First-principles data

crystal & space group & system & functional & remark & result & observed \\
\hline
Cu$_{6}$GaPb & Pmm2, orthorhombic & - & DFT (PBEsol) & - & crystallographic density D$_{x}$ 10.10 g/cm3; mean nearest-neighbour (NN) spacing 2.545 Å; unit-cell edge length a 4.189 Å; cell parameter along the b axis 5.624 Å; lattice parameter c 4.592 Å; mean bond length between the Pb site and its 12 nearest neighbours 2.771 Å & - \\
CoO & R3m & -1% biaxial strain in the (0001) plane & rigid-ion Morse (force field) & - & atomic volume 11.9 A^3/atom & unstrained CoO (Fm-3m): volume = 9.68 Å³/atom (diffraction) \\
strontium hafnate & P4/mbm, tetragonal & - & DFT-LDA & doubtful: it includes the strain energy of another functional's geometry & formation energy -3.80 eV/atom & SrHfO3 (Pnma): formation enthalpy = -426.26 kcal/mol (298 K) \\
GeO$_{4}$Ti & Cmmm, orthorhombic & using the GeSiO$_{4}$ cell parameters & GW (G0W0@LDA) & - & calculated band-gap energy 3.42 eV & - \\
CdSe$_{3}$Zn$_{2}$ & P3m1, trigonal & P3m1 atomic arrangement with 33% mixed pairs & r2SCAN meta-GGA & - & formation energy -0.79 eV/atom & - \\
SeTeW & P6$_{3}$mc, hexagonal & (0001) biaxial strain, ε = -2.25% & PBE+D3(BJ) & - & softest optical mode frequency at q = 0 (negative if unstable) 28.73 cm-1; direction-averaged optical dielectric constant 15.39 & - \\
silver chromite & C2/m, monoclinic & (010) biaxial strain, ε = +1.5% & DFT (PBEsol) & - & calculated band-gap energy 0.56 eV & unstrained AgCrO2 (R-3m): band gap = 1.68 eV \\
Ca2NiGaGe2 & Pnnm & - & DFT (PBE) & - & formation energy -0.46 eV/atom & - \\
O$_{8}$V$_{3}$Zr & C2/m, monoclinic & -2% [010] uniaxial strain & DFT (PBE) & - & density of states within about 0.4 eV of the Fermi energy 0.514 states/eV per atom; spin polarisation of the electronic states near the Fermi level 95.81 %; highest spin moment of any atom 1.048 Bohr magnetons; E$_{strained}$ − E$_{unstrained}$ 2.972 meV/atom; uniaxial normal stress (compression negative) -5.180 GPa & - \\
ScIn2GaO6 & R3 & +2% uniaxial strain along [1-100], other dimensions held & DFT (PBEsol) & - & electron effective mass 0.27 mₑ & - \\
O$_{4}$SiSn & P$\bar{6}$m2, hexagonal & - & PET-OMat-S (machine-learned potential) & - & atomic volume 22.8 A^3/atom & - \\
orthorhombic CsPbBr3 & Pnma & +2.4% biaxial strain in the (001) plane, other dimensions held & PET-OMAD-S (machine-learned potential) & - & E$_{strained}$ − E$_{unstrained}$ 4.040 meV/atom; half-trace of the in-plane stress tensor (compression negative) 0.680 GPa & - \\